Computed values

With DFT-HSE06, we obtain for PdAuZn (Cm) a density of states N(E) averaged over approximately E$_F$ ± 0.2 eV of 0.187 states/eV per atom, an isotropic shear modulus μ (Hill approximation) of 45.26 GPa, an isotropic Young's modulus in the Voigt–Reuss–Hill (VRH) scheme of 122.9 GPa, a Poisson's ratio (Hill) of 0.357, a speed of sound (longitudinal, polycrystalline) of 3.931 km/s and a transverse elastic wave velocity in the polycrystal of 1.852 km/s. Calculations on tetragonal ordered Sr$_{1.5}$Ca$_{0.5}$SO (P4/mmm, No. 123) with DFT-r2SCAN yield an electron effective mass m* of 0.43 m_e. With DFT-r2SCAN, we obtain for tetragonal CuPdZr$_2$ (P4/mmm, No. 123) a mass density of 8.176 g/cm3, an average distance from each atom to its closest neighbor of 2.841 angstrom, a length of lattice vector a of 3.333 angstrom, a lattice parameter c of 6.442 angstrom and an average Zr-site bond length (8 nearest neighbors) of 2.855 angstrom. With AM05, we obtain for orthorhombic ordered Cs$_{0.5}$Rb$_{0.5}$LiHgSe$_2$ (Cmm2, No. 35) a formation enthalpy of -0.99 eV per atom. Calculations on tetragonal Ga$_3$AgAs$_2$Se$_2$ (P-4m2, No. 115) with PET-OMAD-S (machine-learned potential) yield a bulk elastic modulus of 61 GPa. With DFT-PBEsol, we obtain for orthorhombic In$_2$NaI$_3$ (Immm, No. 71) (-4.5% biaxial (010) strain at constant perpendicular cell length) a calculated smallest valence-to-conduction band gap at the same k-point of 1.379 eV. With DFT-r2SCAN, we obtain for orthorhombic AlLi$_2$ (Cmcm, No. 63) (same cell size and shape as Li$_2$Ga) a lowest ω$_{opt}$(Γ) (< 0 if imaginary) of 121.8 cm⁻¹. With r2SCANh, we obtain for monoclinic BiSbSTe$_2$ (C2/m, No. 12) a calculated band gap E$_g$ of 0.41 eV. With DFT-r2SCAN, we obtain for trigonal MoTiGeC$_3$ (P3m1, No. 156) ((0001) plane strained biaxially by +0.8%) a length of lattice vector a of 3.372 angstrom, a lattice parameter c of 15.55 angstrom, a mass density of 5.477 g/cm3, an average distance from each atom to its closest neighbor of 2.013 angstrom, a shortest Ge–X distance (X in the first shell) of 1.986 angstrom and a distance from Ge to its farthest first-shell neighbor of 2.090 angstrom. Calculations on Z phase (CrTaN) with r2SCAN-L yield a mean atomic volume of 11.1 Å³/atom. Calculations on tetragonal Cu$_3$AuLi$_2$ (P4/mmm, No. 123) with MACE-MPA-0 (machine-learned potential) yield a mean atomic volume of 13.8 Å³/atom. Calculations on orthorhombic GaIn$_5$As$_6$ (C222, No. 21) with PET-MAD-S 1.6 (machine-learned potential) yield a formation enthalpy of -0.38 eV per atom. Calculations on orthorhombic ordered BaSe$_{0.75}$Te$_{0.25}$ (Pmmm, No. 47) with r2SCAN+rVV10 yield a calculated band gap E$_g$ of 2.13 eV. With DFT (LDA), we obtain for L12-ordered Cu$_3$Ag (remark: doubtful) a density of states N(E) averaged over approximately E$_F$ ± 0.2 eV of 0.322 states/eV per atom and a mean Fermi velocity ⟨v$_F$⟩ of 8.868 10⁵ m/s. Calculations on tetragonal NiB (I4$_1$/amd, No. 141) with WC (remark: doubtful: it includes the strain energy of another functional's geometry) yield a relative energy E$_{rel}$ (reference: Cmcm structure) of 13.78 meV/atom. With DFT-HSE06, we obtain for triclinic AlPSSe$_3$ (P1, No. 1) a calculated smallest valence-to-conduction band gap at the same k-point of 2.754 eV. Measurements on unstrained BiBaO3 (monoclinic distorted perovskite, C2/m) find a highest zone-centre phonon of 570 cm⁻¹ (Raman scattering). Calculations on rhombohedral BiBaO$_3$ (R-3, No. 148) (sheared by +1.12% between the [1-100] and [0001] axes) with DFT-r2SCAN (remark: doubtful: the cells may differ in a second way, such as a distortion that only some of them made, so their differences needn't come from the stated change; without LO-TO splitting) yield a highest-frequency Γ mode without LO–TO splitting of 516 cm⁻¹. In the lab, CdS0.8Te0.2 (alloy, wurtzite, P63mc) shows an optical gap of 2.0 eV (film, direct allowed transition, optical transmission). With HISS, we obtain for tetragonal ordered CdS$_{0.8}$Te$_{0.2}$ (I-4m2, No. 119) a calculated band gap E$_g$ of 1.70 eV. Calculations on tetragonal ordered RhZn$_{0.5}$Mg$_{0.5}$ (P4/mmm, No. 123) with DFT-HSE06 yield a mean atomic volume of 14.0 Å³/atom. With SevenNet-0+D3(BJ) (machine-learned potential), we obtain for trigonal Zn$_2$HgCd$_3$Te$_6$ (P3m1, No. 156) a formation enthalpy of -0.32 eV per atom. Calculations on orthorhombic InAgAuPd (Pmmm, No. 47) (same cell size and shape as PdAuCuIn) with TPSS yield a density of states N(E) averaged over approximately E$_F$ ± 0.2 eV of 0.360 states/eV per atom and a mean Fermi velocity ⟨v$_F$⟩ of 7.926 10⁵ m/s. Calculations on monoclinic YInSc$_2$N$_4$ (P2/m, No. 10) with PET-OMAD-S (machine-learned potential) yield a mean atomic volume of 12.3 Å³/atom. With TM, we obtain for cubic Zr$_3$HfN (Pm-3m, No. 221) a mean atomic volume of 18.6 Å³/atom. Calculations on tetragonal W$_3$Ta$_4$ (I4/mmm, No. 139) with MACE-MPA-0 (machine-learned potential) (remark: without LO-TO splitting) yield a highest-frequency Γ mode without LO–TO splitting of 173 cm⁻¹.